DFT results

compound & space group & system & functional & remark & result & experimental value \\
\hline
tetragonal LaZnNb$_2$O$_7$Cl & P4/mmm & - & PET-OMat-S (machine-learned potential) & - & C$_{44}$ 28.19 GPa; Voigt-Reuss-Hill Poisson ratio ν$_{VRH}$ 0.342; aggregate compressional wave velocity V$_P$ 6.420 km s⁻¹; shear sound speed (polycrystalline) 3.143 km s⁻¹; Debye temperature from elastic wave velocities 423.1 K & - \\
tetragonal Pb$_2$ZnS$_3$ & I4/mmm & - & DFT-PBEsol & - & mean atomic volume 23.2 Å³ per atom & - \\
antiperovskite La3InN & Pm-3m & +4.5% biaxial strain in the (001) plane & AM05 & - & mean atomic volume 28.3 Å³ per atom & unstrained La3InN (Pm-3m): volume 26.96 Å³/atom (diffraction) \\
trigonal Cr$_2$MoSe$_4$Te$_2$ & P3m1 & - & MACE-MPA-0 (machine-learned potential) & not the ground state; doubtful: it includes the strain energy of another functional's geometry & enthalpy of formation -0.35 eV per atom & - \\
tetragonal InAlP$_2$ & P$\bar{4}$m2 & +3% uniaxial strain along [001] & DFT-PBEsol & - & static dielectric constant ε$_0$ 12.3 & - \\
orthorhombic C$_6$H$_2$Br$_2$N$_2$O & P2$_1$2$_1$2$_1$ & at 4 GPa & rVV10 & - & mean atomic volume 11.8 Å³ per atom & C6H2Br2N2O (P212121) at ambient pressure: volume 13.87 Å³/atom (200 K, diffraction) \\
monoclinic InGa$_2$AlAs$_4$ & Pm & -0.75% uniaxial strain along [100] & DFT-PBEsol & doubtful: the gap is so narrow that the bands may be inverted & hole conductivity effective mass (directional harmonic mean) 0.065 m0 & - \\
ZnSiP2 & Pna21 & - & DFT-HSE06 & - & lattice parameter a 6.465 Å; lattice constant b 7.597 Å; lattice parameter c 6.208 Å; theoretical density 3.385 g/cm3; avg. NN distance r$_{NN}$ 2.272 Å; minimum distance from Si to its nearest neighbors 2.234 Å & ZnSiP2 (I-42d): density 3.39 g/cm³ (X-ray) \\
TaW3S4Se4 & Imm2 & -0.8% biaxial strain in the (010) plane & rVV10 & - & average DOS within approximately ±0.4 eV of the Fermi level 0.322 states/eV per atom; energy relative to the unstrained structure 1.891 meV atom⁻¹; average of the two in-plane principal stresses (tension taken as positive) -1.852 GPa & - \\
monoclinic AuZnInSe$_3$ & Cm & P1 order with 57% unlike pairs & r²SCAN0 & - & calculated bandgap 2.33 eV & - \\
MgP2O6 & P-31m & - & rSCAN & - & enthalpy of formation -2.47 eV per atom & - \\
monoclinic In$_3$GaAl$_2$N$_6$ & Pm & Pm order with 50% unlike pairs & DFT-PBEsol & - & mean atomic volume 12.9 Å³ per atom & - \\